Calculated properties

33R-SiC, uniaxial [11-20] strain of +1.5% by PET-OMat-S (machine-learned potential) => volume per atom 10.6 A^3/atom; vs experiment: unstrained SiC (P3m1): volume = 10.35 Å³/atom (diffraction)
NbRhCo2 (P4/mmm, #123) by PBEsol => lowest Γ-point phonon frequency excluding acoustic modes (imaginary reported as negative) 158.8 1/cm
Al3Sb2P (Cmc21, #36) by PBEsol => mass per unit volume 3.792 g/cm^3, avg. NN distance rNN 2.472 Å, unit cell dimension a 12.54 Å, lattice constant b 7.235 Å, unit-cell parameter c 6.866 Å, mean bond length between the Sb site and its 4 nearest neighbours 2.664 Å
ordered Sn0.5Ge0.5S0.5Se0.5, 2D sheet, uniaxial ε = +1% along the shortest lattice translation by GLLB-SC => mh* (harmonic average over directions) 0.175 mₑ
AuCuSn8 (C222, #21) by LDA => average DOS within approximately ±0.2 eV of the Fermi level 0.453 states/eV per atom
FeMnSSe (R3m, #160) by vdW-DF => average DOS within approximately ±0.2 eV of the Fermi level 0.444 states/eV per atom, average electron speed at the Fermi level 3.019 10⁵ m/s, DOS spin polarization near EF 57.52 %, max. atomic spin moment ms 3.661 Bohr magnetons
ordered Ta0.5Nb0.5Sb (P1, #1), P1 configuration by PBEsol => volume per atom 20.7 A^3/atom
In6Te3SeS2, 2D sheet by PBEsol (remark: doubtful) => ionization energy 5.58 eV